Calculated properties

r2SCAN meta-GGA gives GdY<sub>3</sub>Al<sub>4</sub>O<sub>12</sub> in Pm a formation energy of -3.63 eV per atom.

MS1 gives AgCeCu2 in P63/mmc a largest spin moment on one atom of 0.760 μB.

In the lab, TaCo2 (Fd-3m) shows a volume of 12.59 Å³/atom (diffraction). GGA-PBEsol predicts that TaCo<sub>2</sub> in C2/m has a volume of 12.4 Å³ per atom.

MACE-MPA-0 (machine-learned potential) predicts that LiLuNiSi in F-43m (on the lattice of LiScNiSi) has a shear modulus (Hill average) of 93.39 GPa, a Young's modulus (Hill average) of 235.7 GPa, an elastic constant C11 of 274.1 GPa, an elastic constant C12 of 110.7 GPa, an elastic constant C44 of 102.1 GPa and a Poisson's ratio (Hill average) of 0.262.

r2SCAN meta-GGA predicts that CrP<sub>2</sub> (chromium diphosphide) in P6<sub>3</sub>/mmc has a density of 4.373 g/cm³, a mean distance to the nearest neighbour of 2.201 Å, a lattice constant a of 3.214 Å, a lattice constant c of 9.675 Å and a mean distance from the P site to its first shell of neighbours of 2.156 Å.

r2SCAN meta-GGA predicts that TiCrAl<sub>6</sub> in P4/mmm (remark: doubtful) has a formation energy of -0.32 eV per atom.

PBEsol+DMFT gives Co<sub>2</sub>Ag<sub>2</sub>Cu<sub>3</sub> in R3m (under 9 GPa) a theoretical band gap of 0.00 eV.

r2SCAN+rVV10 gives Hf<sub>3</sub>S<sub>5</sub>Se in R3 a hole mass (harmonic mean over directions) of 0.745 m_e.